Simulation summary

At the r²SCAN level, Sn [Fm-3m] shows a near-Fermi-level density of states (DOS, window half-width ≈ 0.2 eV) of 0.502 states/eV per atom, an average Fermi velocity of 15.87 10⁵ m/s, an elastic stiffness constant C11 of 49.30 GPa, an elastic stiffness constant C12 of 52.51 GPa and an elastic stiffness constant C44 of 13.92 GPa.

According to MACE-MPA-0 (machine-learned potential), Pb2TiNbO6 [P4/mmm] (-1.5% uniaxial strain parallel to [110]) has a volume per atom of 13 Å^3/atom.

According to LDA, NdZnSbO [P4/nmm] has a mass density of 7.536 g/cm3, an average nearest-neighbour interatomic distance of 2.486 angstrom, a cell length a of 4.052 angstrom, a length of lattice vector c of 9.326 angstrom and a mean distance d_avg of the 4 nearest atoms from the Nd site of 2.297 angstrom. Experiment gives it a = 4.158, c = 9.45 Å (powder, 293 K, X-ray diffraction).

At the PET-MAD-S 1.6 (machine-learned potential) level, WC-type MoP ((0001)-plane biaxial strain: -1.5%) shows a volume per atom of 14 Å^3/atom. Measurements on unstrained MoP (P-6m2) find a volume of 14.35 Å³/atom (diffraction).

According to PBEsol, ScBiAl2O6 [R3] has a mass density of 6.485 g/cm3, an average nearest-neighbour interatomic distance of 1.953 angstrom, a cell length a of 5.217 angstrom, a length of lattice vector c of 13.16 angstrom and a mean distance d_avg of the 6 nearest atoms from the Bi site of 2.385 angstrom.

At the PET-MAD-S 1.6 (machine-learned potential) level, ScGaZnO4 [R3m] shows a volume per atom of 11 Å^3/atom.

At the revPBE level, NaMnAs [P4/nmm] shows a volume per atom of 21 Å^3/atom. In experiments on it, the volume is 20.87 Å³/atom (diffraction).

According to PBEsol, AlNbO4 [Pbcn] ((001)-plane biaxial strain: +2.4%) has an electron effective mass of 1.04 m_0.

At the PET-MAD-S 1.6 (machine-learned potential) level, ordered InP0.25As0.75 [Pmm2] shows a Debye temperature (elastic) of 238.9 K.

At the PBE+D3(BJ) level, ordered Ge0.2Si0.8C [Cm] (at 4 GPa) (remark: doubtful) shows an electron effective mass of 0.30 m_0.

At the PBEsol level, TaV2RuCN3 [P3m1] shows a DOS at EF of 0.600 states/eV per atom.

According to PBEsol, MnZnSe2 [C2/m] has a magnetization M of 0.0 μ_B/atom.

According to PBEsol, LiIn2H6 [P321] has an E_form of 0.2 eV atom⁻¹.

At the PBEsol level, Ga6AlP4As3 [R3m] (in the In6AlP4As3 lattice) shows an average nearest-neighbour interatomic distance of 2.534 angstrom and a mean distance d_avg of the 4 nearest atoms from the Ga site of 2.564 angstrom.

According to LDA, ordered In0.5Al0.5As [P4/mmm] has a bulk modulus B of 81 GPa.

At the PBEsol level, cubic Ag2O [Pn-3m] (remark: without LO-TO splitting) shows a highest phonon wavenumber at q = 0 (without LO–TO splitting) of 565 1/cm. When it is measured, the highest zone-centre phonon is 540 cm⁻¹ (powder, 300 K, far-infrared absorption).

According to PET-MAD-S 1.6 (machine-learned potential), ordered Ga0.25In0.75As [R3m] has a volume per atom of 27 Å^3/atom.

According to PBEsol, cubic ZnS ((001)-plane biaxial strain: -3.6%) has a strain energy Es of 16.22 meV/atom and an avg. in-plane stress (+ = tension) of -3.745 GPa.

At the PBE level, epsilon-Cu3Sn [Pmmn] ((001)-plane biaxial strain: -2.4%) shows a near-Fermi-level density of states (DOS, window half-width ≈ 0.2 eV) of 0.262 states/eV per atom.

At the HSE06 level, a two-dimensional (2D) nanosheet of WSSe (strained +0.75% along both in-plane axes) shows a calculated band-gap energy of 2.2 eV.

According to SevenNet-0 (machine-learned potential), La2ScFeO6 [P-6m2] (remark: not the ground state) has a lowest zone-centre optic mode frequency (negative when imaginary) of 64.72 1/cm.

At the PBEsol level, MgZnO2 [P-4m2] shows a volume per atom of 12 Å^3/atom.

At the PBE level, CoZnOTe [R3m] ((0001)-plane biaxial strain: +1%) shows a cell length a of 3.533 angstrom, a length of lattice vector c of 18.97 angstrom, a mass density of 6.511 g/cm3, an average nearest-neighbour interatomic distance of 2.096 angstrom, a minimum first-shell coordination distance d_min of O of 1.956 angstrom and a largest O–ligand distance in the first coordination shell of 2.050 angstrom.

According to GFN1-xTB (tight binding), SnSi5C6 [P3m1] (+1.6% uniaxial strain parallel to [0001]) has a harmonic mean of the directional hole effective masses of 1.172 m_0, a strain energy Es of 3.627 meV/atom and a σ (uniaxial, tension positive) of 6.220 GPa.

At the vdW-DF-cx level, ZrSi [F-43m] shows a volume per atom of 28 Å^3/atom. Experimentally, ZrSi (Cmcm) has a volume of 17.49 Å³/atom (diffraction).

At the MACE-MPA-0 (machine-learned potential) level, ordered Sn0.5Ge0.5Se [R-3m] shows a volume per atom of 25 Å^3/atom.

According to PBE+U, NaMnO2 [P-1] (-2.4% biaxial strain in the (001) plane) has a max. atomic spin moment ms of 3.758 μB. In the lab, unstrained NaMnO2 (P-1) shows an ordered moment of 2.92 μB (for Mn, neutron powder diffraction).

According to PBEsol, TaSbO5 [P2/m] has a bulk modulus B of 149 GPa.

At the r²SCAN level, L12 TiPt3 (remark: without LO-TO splitting) shows a highest phonon wavenumber at q = 0 (without LO–TO splitting) of 173 1/cm.

At the LDA level, C15 ZrMo2 [Fd-3m] shows a near-Fermi-level density of states (DOS, window half-width ≈ 0.2 eV) of 0.562 states/eV per atom.

According to PBE, LuTaO4 [P-4m2] has a harmonic mean of the directional hole effective masses of 1.476 m_0.

At the PBE level, NbCrGe [P-62m] (+4.5% uniaxial strain along [0001]) (remark: doubtful) shows a near-Fermi-level density of states (DOS, window half-width ≈ 0.2 eV) of 0.630 states/eV per atom.